## Ga2AlP3 [P3m1]
PBEsol results
atomic volume: 20.2 Å³/atom

## KInClBr [P4mm], +2% biaxial strain in the (100) plane
MACE-MPA-0 (machine-learned potential) results
atomic volume: 32.1 Å³/atom

## ordered InTe₀.₅Se₀.₅ [Cm], Cm order with 56% unlike pairs
PBE+D3(BJ) results
atomic volume: 32.3 Å³/atom

## In2Sn [Fm-3m]
optB86b-vdW results
atomic volume: 31.0 Å³/atom

## intermetallic Ti₂MnFe [P4/mmm], +1.5% biaxial strain in the (001) plane
PBE results
atomic volume: 13.4 Å³/atom

## InBN₂ [P3m1]
MACE-MPA-0 (machine-learned potential) results
atomic volume: 10.6 Å³/atom

## ordered Sn₀.₂Si₀.₈C [R3m]
PET-OMat-S (machine-learned potential) results
atomic volume: 11.6 Å³/atom

## magnesium aluminum titanium oxide MgAl₂TiO₆ [P4/mmm]
MACE-MPA-0 (machine-learned potential) results
atomic volume: 9.6 Å³/atom

## Ni3Au3Sn2 [R-3m]
MACE-MPA-0 (machine-learned potential) results
atomic volume: 16.8 Å³/atom

## wurtzite CdSe [P63mc], -2% uniaxial strain along [0001]
rev-vdW-DF2 results
atomic volume: 29.6 Å³/atom
experiment: unstrained CdSe (P63mc): volume 28.05 Å³/atom (diffraction)

## strontium bismuth tantalum oxide Sr₂BiTaO₆ [Amm2], -2% biaxial strain in the (010) plane
WC results
atomic volume: 16.4 Å³/atom

## β-Ge3N4 [P63/m]
MACE-MPA-0 (machine-learned potential) results
atomic volume: 12.7 Å³/atom

## CSi₉ [R3m]
PET-MAD-S 1.6 (machine-learned potential) results
atomic volume: 18.1 Å³/atom

## fluorite-type CoSi₂, +2.4% uniaxial strain along [111]
LDA results
atomic volume: 12.3 Å³/atom
experiment: unstrained CoSi2 (Fm-3m): volume 12.87 Å³/atom (diffraction)

## ordered In₀.₇₅Ga₀.₂₅As [P4̄3m]
LDA results
atomic volume: 26.3 Å³/atom

## BaSrZrNbO₆ [P4mm], -2.4% biaxial strain in the (100) plane
PBE results
atomic volume: 13.8 Å³/atom

## intermetallic TiAl [R3̄m]
PET-MAD-S 1.6 (machine-learned potential) results
atomic volume: 16.4 Å³/atom

## Al₇P₂As₅ [R3m], +1% biaxial strain in the (0001) plane
PET-MAD-S 1.6 (machine-learned potential) results
atomic volume: 22.6 Å³/atom

## intermetallic TaW₇ [C2/m], -0.75% biaxial strain in the (001) plane
GFN1-xTB (tight binding) results
atomic volume: 16.5 Å³/atom

## ordered Ba₀.₅Sr₀.₅HfO₃ [P4/mmm]
PBE results
atomic volume: 14.5 Å³/atom

## intermetallic MgSc₂Ga₂ [P4/mbm], +1.5% biaxial strain in the (001) plane
SCAN results
atomic volume: 19.8 Å³/atom
experiment: unstrained MgSc2Ga2 (P4/mbm): volume 20.07 Å³/atom (293 K, diffraction)

## ordered HgTe₀.₂₅Se₀.₂₅S₀.₅ [Cm]
PBEsol results
atomic volume: 28.5 Å³/atom

## cesium thallium chloride CsTlCl₃ [Fm3̄m], +2% uniaxial strain along [110]
rSCAN results
atomic volume: 34.8 Å³/atom

## AlB₂As₃ [P3m1], +1.6% biaxial strain in the (0001) plane
r2SCAN+rVV10 results
atomic volume: 17.7 Å³/atom

## full-Heusler TiNi₂In, +1.5% biaxial strain in the (001) plane
MACE-MPA-0 (machine-learned potential) results
atomic volume: 14.5 Å³/atom

## lithium magnesium fluoride LiMgF₃ [Pm3̄m]
PBE results
atomic volume: 12.3 Å³/atom

## potassium bismuth oxide KBiO₂ [R3̄m]
r2SCAN results
atomic volume: 17.5 Å³/atom
experiment: KBiO2 (C2/c): volume 18.92 Å³/atom (diffraction)

## Au3In2 [P-3m1], +0.5% uniaxial strain along [11-20]
PET-OMat-S (machine-learned potential) results
atomic volume: 22.0 Å³/atom

## RbCl [Pm-3m]
PBE results
atomic volume: 32.2 Å³/atom
experiment: RbCl (Fm-3m): volume 35.60 Å³/atom (diffraction)

## ordered GaP₀.₂₅As₀.₂₅Sb₀.₅ [Pm], -1.2% uniaxial strain along [100]
r2SCAN results
atomic volume: 24.9 Å³/atom

## Cs2AgSbCl6 [P4/mmm]
PBE results
atomic volume: 33.1 Å³/atom
experiment: Cs2AgSbCl6 (Fm-3m): volume 30.32 Å³/atom (213 K, diffraction)

## half-Heusler YNiBi
PBE results
atomic volume: 22.8 Å³/atom